Calculations on ReB2-type RuB2 (P63/mmc) with HSE06 yield a calculated energy gap of 0.00 eV. Measurements on RuB2 (orthorhombic layered, puckered boron honeycomb, Pmmn) find a band gap of 0 eV (metallic, no gap).

With optB88-vdW, we obtain for the (10-10) surface of Ga1 Sn2 Y6 (P-62m) (14.2 Å thick film) a calculated energy gap of 0.00 eV.

Calculations on As1 Ga2 Sb1 (Pmn21) with EV93 yield a calculated energy gap of 0.31 eV. Experimentally, GaAs0.5Sb0.5 (alloy, F-43m) has a band gap of 0.81 eV.

With HSE06, we obtain for a slab model of the (110) surface of Au1 Sn1 (thickness ~15 Å, Al replacing the outermost Sn atoms) a calculated energy gap of 0.00 eV.

Calculations on Co1 Mo4 Ni1 Ru6 (Cm) with r2SCAN+rVV10 yield a calculated energy gap of 0.00 eV.

Calculations on the (010) surface of Ni1 Pt5 (Cmmm) (5.8 Å thick film) with HSE06 yield a calculated energy gap of 0.00 eV.

Calculations on Ag2 Cd1 Pd1 (P4/mmm) with LDA yield a calculated energy gap of 0.00 eV.

Calculations on C1 Ge3 Si6 (R3m) with HSE06 yield a calculated energy gap of 0.00 eV.

Calculations on the (101) surface of Ag1 Sr5 Zn4 (P4/mmm) (11.2 Å thick film) with HISS yield a calculated energy gap of 0.00 eV.

Calculations on the (110) surface of TiNi2Sn (Fm-3m) (8.5 Å film) with HSE12s+SOC yield a calculated energy gap of 0.00 eV. Experimentally, bulk TiNi2Sn (Heusler, Fm-3m) has a band gap of 0 eV (a metal, no gap).

With HISS, we obtain for the (11-20) surface of Hf3O (P6322) (8.3 Å film) a calculated energy gap of 0.00 eV.

Calculations on the (001) surface of O4 Sr1 Te1 (C2/c) (4.1 Å thick film) with LDA yield a calculated energy gap of 1.64 eV.

With HISS, we obtain for a nanosheet of Br4 Mg1 Pb1 (P2/m) (2L) a calculated energy gap of 4.11 eV.

Calculations on the (001) surface of Cu1 Mg5 Rh6 (Immm) (19.4 Å thick film) with PBEsol yield a calculated energy gap of 0.00 eV.

With DD-r2SCANH, we obtain for Ba1 Bi1 Cl6 Li1 (P312) a calculated energy gap of 6.15 eV.

Calculations on the (110) surface of MgSc2Ir (Fm-3m) (7.0 Å film) with v2-sregTM yield a calculated energy gap of 0.00 eV.

With HSE06, we obtain for a slab model of the (11-20) surface of Au1 Ba1 Ge1 (ca. 9 Å thick, in the ordered crystal's own setting, outermost Ba sites occupied by Sr) a calculated energy gap of 0.00 eV.

Calculations on the (110) surface of Ag4 Au4 Pt1 (I4/mmm) (12.1 Å thick film) with PBEsol yield a calculated energy gap of 0.00 eV.

With r2SCAN, we obtain for a slab model of the (100) surface of Ca1 Se6 Sn4 (ca. 9 Å thick, in the ordered crystal's own setting, outermost Se sites occupied by Te) a calculated energy gap of 0.00 eV.

Calculations on Zr2NbVN4 (P1) with PBEsol yield a calculated energy gap of 0.00 eV.

Calculations on the (001) surface of Cu4 Si2 Y3 (C2/m) (23.0 Å thick film) with r2SCAN yield a calculated energy gap of 0.00 eV.

With MS-B86bl, we obtain for N1 U1 (Fm-3m) a calculated energy gap of 0.00 eV. Experiment gives it a band gap of 0 eV (a metal, no gap).

With HSE06, we obtain for the (0001) surface of Mg3 O8 V2 (R-3m) (9.1 Å thick film) a calculated energy gap of 3.03 eV. When bulk Mg3 O8 V2 (Cmce) is measured, the optical gap is 3.85 eV (fundamental absorption boundary, optical absorption).

With TASK, we obtain for Zr3Pd4Sb4 (I-42m) a calculated energy gap of 0.92 eV.

With HSE06, we obtain for the (100) surface of O4 Ti1 W1 (P21212) (9.3 Å thick film) a calculated energy gap of 0.92 eV.

With HISS, we obtain for the (010) surface of MgCd2SSe2 (Cmc21) (3.6 Å film) a calculated energy gap of 3.60 eV.

Calculations on the (0001) surface of Ir3 Ti4 (P63/m) (11.0 Å thick film) with HSE12s yield a calculated energy gap of 0.00 eV.

Calculations on the (11-20) surface of C4 Hf2 Si1 Ti1 (P3m1) (5.1 Å thick film) with vdW-DF3-opt1 yield a calculated energy gap of 0.29 eV.

Calculations on Ca2Sn2Se3S (I4/mmm) with WC yield a calculated energy gap of 0.00 eV.

With HSE06, we obtain for a (100) film of Sc5SbSe5 (about 12 Å thick (on the ordered crystal's own axes), with Al for the outermost Sc) a calculated energy gap of 0.00 eV.

With HSE06, we obtain for Ga1 Pd1 Pr1 (Pnma) a calculated energy gap of 0.00 eV.

Calculations on the (110) surface of Cu1 Ir1 O4 (I41md) (8.8 Å thick film) with r2SCAN yield a calculated energy gap of 0.00 eV.